Computed values

cubic LiTaRuGe (space group F-43m) (lattice fixed to that of LiTaRuSn) was studied in LDA, where its calculated band gap equals 0.65 eV.

Within HSE06, RbGeP (space group R3m) is found to have a calculated band gap of 1.25 eV.

Within HSE06, HfThCl8 (space group I-4m2) is found to have a calculated band gap of 4.63 eV.

cubic ZrAl3 was studied in HISS+SOC, where its calculated band gap equals 0.00 eV. Measurements on ZrAl3 (tetragonal, I4/mmm) find a band gap of 0 eV (a metal, no gap).

Within LDA, cubic YScZnAg (space group F-43m) is found to have a calculated band gap of 0.00 eV.

Within HSE06+D3(BJ), LiBiOSe (space group P4/nmm) is found to have a calculated band gap of 2.00 eV.

orthorhombic TaZr2 (space group Cmmm) was studied in HSE06, where its calculated band gap equals 0.00 eV.

Within HISS+SOC, tetragonal LuRuIn5 (space group P4/mmm) is found to have a calculated band gap of 0.00 eV.

Within HSE12s, orthorhombic SnPbSi (space group Imm2) is found to have a calculated band gap of 0.00 eV.

tetragonal ordered Zn0.8Cd0.2S0.6Se0.4 (space group I4mm) was studied in optB88-vdW, where its calculated band gap equals 0.00 eV.

rhombohedral GaS (space group R-3m) (shear strain of +1.5% between the [11-20] and [0001] directions) was studied in HSE06+D3, where its calculated band gap equals 2.57 eV. In the lab, GaS (3-layer polytype, R-3m) shows a band gap of 2.55 eV (film, room-temperature photoluminescence).

monoclinic Sr2Nb2O7 (space group C2/m) was studied in CAM-B3LYP, where its calculated band gap equals 8.80 eV. Measurements on Sr2Nb2O7 (phase not stated) find a band gap of 3.9 eV (indirect, with tail to 3.4 eV, photoelectrolysis quantum efficiency).

Within HSE06, W3Te5Se (space group Cm) is found to have a calculated band gap of 1.35 eV.

Within HSE06, monoclinic La6AsP3Se2 (space group C2) (+0.8% isotropic strain within the (100) plane) is found to have a calculated band gap of 0.00 eV.

trigonal TiTaNbRu3 (space group P3m1) was studied in optB86b-vdW, where its calculated band gap equals 0.00 eV.

Within PBEsol, TlMgBiBr6 (space group P312) is found to have a calculated band gap of 2.90 eV.

Ti6MoWCo4 (space group I4/mmm) was studied in SCAN, where its calculated band gap equals 0.00 eV.

Within LDA, orthorhombic HfIrCuAl (space group Imm2) is found to have a calculated band gap of 0.00 eV.

tetragonal BeAg2GeS4 (space group I-4) (shear strain of +2.25% between the [110] and [001] directions) was studied in r2SCAN0+SOC, where its calculated band gap equals 3.62 eV.

TiPd4 (space group I4/m) (on the lattice of CrPd4) was studied in PBEsol, where its calculated band gap equals 0.00 eV.

Within PBEsol, monoclinic ordered Mg2Ta0.5Nb0.5N3 (space group Cm) (at 7.5 GPa) is found to have a calculated band gap of 1.73 eV.

Within HSE06, Mg3CdO4 (space group Pmmm) is found to have a calculated band gap of 3.45 eV.

Within r²SCAN, ZrMoCo4 (space group F-43m) is found to have a calculated band gap of 0.00 eV.

Al7As5Sb2 (space group I-4m2) was studied in AM05, where its calculated band gap equals 0.97 eV.

orthorhombic ordered Mg0.2Hg0.8Se0.2Te0.8 (space group Imm2) (at 1 GPa) was studied in HSE06, where its calculated band gap equals 0.39 eV.

Within PBEsol+DMFT, monoclinic AgMnO2 (space group C2/m) (under biaxial strain of +2% in the (100) plane, other dimensions fixed) (remark: not the ground state) is found to have a calculated band gap of 1.33 eV. In the lab, unstrained AgMnO2 (C2/m) shows a band gap of 1.43 eV (powder, indirect optical transition).

orthorhombic MoP2 (space group Cmc2_1) (shear strain of +4.5% between the [001] and [010] directions) was studied in r²SCAN, where its calculated band gap equals 0.00 eV. As measured, unstrained MoP2 (orthorhombic Cmc21) has a band gap of 0 eV (metallic, no gap).

rhombohedral Ti4WV3C4 (space group R3m) was studied in PBEsol, where its calculated band gap equals 0.00 eV.

monoclinic Ti5Al2 (space group C2/m) (at 6 GPa) was studied in optB88-vdW, where its calculated band gap equals 0.00 eV.

Within optB88-vdW, wolframite NiWO4 (+1.5% isotropic strain within the (010) plane) (remark: not the ground state) is found to have a calculated band gap of 0.54 eV. Measurements on unstrained NiWO4 (wolframite, P2/c) find a band gap of 2.97 eV.

BaPdO3 (space group P63mc) was studied in DSH, where its calculated band gap equals 4.78 eV.

Within DD-r2SCANH, MgZn7O8 (space group P3m1) is found to have a calculated band gap of 3.81 eV.